crystal & symmetry & case & functional & remark & result & experimental value \\
\hline
rock-salt sodium bromide & - & - & PBE0@PBE & - & calculated direct gap E$_{g}$,dir 6.106 eV & band gap 7.1 eV \\
GeSiCSn & Pmm2 & - & r²SCAN & - & density of states within about 0.2 eV of the Fermi energy 0.344 states/eV per atom; average electron speed at the Fermi level 7.539 10⁵ m/s & - \\
Cd$_{2}$Ni$_{3}$Co$_{3}$C$_{2}$ & #99 & ε$_{biax}$ = +1.5% in the (110) plane & GGA-PBE & - & unit-cell parameter a 3.852 Å; lattice constant c 7.809 Å; density ρ 8.629 g/cm³; average nearest-neighbor distance 2.077 Å; minimum first-shell coordination distance d$_{min}$ of Ni 1.926 Å; largest Ni–ligand distance in the first coordination shell 1.977 Å & - \\
silver indium sulfide & #166 & - & GGA-PBEsol & doubtful & density of states within about 0.2 eV of the Fermi energy 0.148 states/eV per atom; average electron speed at the Fermi level 3.601 10⁵ m/s & - \\
Ta$_{2}$SrBaO$_{6}$ & #123 & - & GGA-PBEsol & - & density of states within about 0.2 eV of the Fermi energy 0.244 states/eV per atom & - \\
MoWS$_{2}$Se$_{2}$ & #6 & ε$_{biax}$ = +3% in the (001) plane & r²SCAN & - & harmonic average of the effective mass of holes over crystal directions 0.662 m_e & - \\
GaInP$_{2}$ & #166 & - & PET-MAD-S 1.6 (machine-learned potential) & - & ΔH$_{f}$ -0.05 eV/atom & - \\
Sn$_{2}$ZnMnO$_{6}$ & #146 & - & PET-OMat-S (machine-learned potential) & - & VRH shear modulus G 44.11 GPa; E$_{VRH}$ 119.3 GPa; elastic stiffness c11 253.2 GPa; elastic stiffness c12 122.6 GPa; elastic stiffness c13 81.89 GPa; elastic stiffness c33 170.8 GPa & - \\
cubic potassium hexafluorosilicate & #225 & [111] axis strained uniaxially by -1.5% & r²SCAN & - & average volume per atom 14.3 Å³/atom & unstrained K2SiF6 (Fm-3m): volume 14.47 Å³/atom (diffraction) \\
WAsBr & P-6m2 & - & MS2 & - & density of states within about 0.4 eV of the Fermi energy 0.489 states/eV per atom & - \\
TaHfSi$_{2}$O$_{8}$ & #12 & - & r²SCAN & - & density of states within about 0.4 eV of the Fermi energy 0.085 states/eV per atom & - \\
Sb$_{2}$Se$_{2}$Te & - & two-dimensional crystal, +2.25% in-plane biaxial strain & HSE06+D3(BJ) & - & calculated VBM–CBM gap 0.88 eV & - \\
Ag & Fm-3m & - & PET-OMat-S (machine-learned potential) & - & compression modulus 88 GPa & bulk modulus 103.8 GPa (300 K, adiabatic) \\
In3Al2P5 & R3m & +2.4% biaxial strain in the (0001) plane, other dimensions held & GGA-PBE & - & calculated VBM–CBM gap 0.96 eV & In3Al2P5 (alloy, P63mc): band gap 2.23 eV (nanostructure, 300 K, photoluminescence) \\
PbCs$_{2}$Se$_{3}$ & #12 & - & MACE-MPA-0+D3(BJ) (machine-learned potential) & - & compression modulus 15 GPa & - \\
ZnMgAsI & #156 & - & GGA-PBEsol & - & lowest optical phonon frequency at Γ (imaginary shown as negative) 42.33 1/cm & - \\
AuRbBr$_{3}$ & #12 & - & GGA-PBE & - & ΔH$_{f}$ -0.95 eV/atom & - \\
SnSi$_{3}$Ge$_{4}$ & #25 & ε$_{biax}$ = +1% in the (001) plane & GGA-PBE & - & unit-cell parameter a 4.104 Å; unit-cell parameter b 8.227 Å; lattice constant c 5.704 Å; density ρ 4.254 g/cm³; average nearest-neighbor distance 2.467 Å; minimum first-shell coordination distance d$_{min}$ of Sn 2.620 Å & - \\
Zn2SeS & P-4m2 & +2% biaxial strain in the (001) plane & GGA-PBEsol & - & relative change in the (001) interplanar spacing -2.449 % & - \\
Hf$_{4}$SSe$_{7}$ & #8 & - & MACE-MPA-0+D3(BJ) (machine-learned potential) & - & lowest optical phonon frequency at Γ (imaginary shown as negative) 23.82 1/cm & - \\
BaSrZr2O6 & Cmcm & +0.8% biaxial strain in the (001) plane & GGA-PBE & - & E$_{strained}$ − E$_{unstrained}$ 1.622 meV per atom; ⟨σ$_{∥}$⟩ (tension positive) 2.328 GPa & - \\
CrZnAgF$_{6}$ & #102 & - & r²SCAN & - & magnetic moment per atom 0.33 μ_B/atom & - \\
β-cristobalite silica & #227 & - & GLLB-SC & - & calculated direct gap E$_{g}$,dir 10.04 eV & SiO2 (P42/mnm): optical gap 8.75 eV (single crystal, 290 K, optical absorption threshold) \\
SrAl2ZrO6 & Imm2 & at 6 GPa & GGA-PBE & - & m$_{e}$* 1.19 m_e & - \\
TiZrSi$_{2}$ & #26 & - & GGA-PBEsol & - & density of states within about 0.2 eV of the Fermi energy 0.296 states/eV per atom & - \\
hexagonal boron nitride & - & 3 GPa & HSE & - & calculated VBM–CBM gap 4.46 eV & BN (hexagonal, P63/mmc) at ambient pressure: band gap 5.95 eV (single crystal, direct, estimated from experiment) \\
Sn$_{2}$ZnCdCu$_{4}$S$_{8}$ & #111 & ε$_{biax}$ = -0.5% in the (001) plane & HSE & - & calculated direct gap E$_{g}$,dir 1.157 eV & - \\
AgNa$_{4}$KSb$_{2}$ & #166 & - & SevenNet-0+D3(BJ) (machine-learned potential) & - & VRH shear modulus G 5.25 GPa; E$_{VRH}$ 14.60 GPa; elastic stiffness c11 42.89 GPa; elastic stiffness c12 21.13 GPa; elastic stiffness c13 13.38 GPa; elastic stiffness c33 27.60 GPa & - \\
Cu$_{5}$Al$_{3}$ & #10 & - & GGA-PBE & - & ΔH$_{f}$ -0.19 eV/atom & - \\
Co$_{9}$FeMn$_{2}$ & #123 & - & SevenNet-0 (machine-learned potential) & - & compression modulus 133 GPa & - \\
Ti2FePt3 & R-3m & - & GGA-PBEsol & doubtful & calculated VBM–CBM gap 0.00 eV & - \\
C & Fd-3m & +2% biaxial strain in the (001) plane & AIREBO (force field) & - & E$_{strained}$ − E$_{unstrained}$ 15.90 meV per atom; ⟨σ$_{∥}$⟩ (tension positive) 21.54 GPa & - \\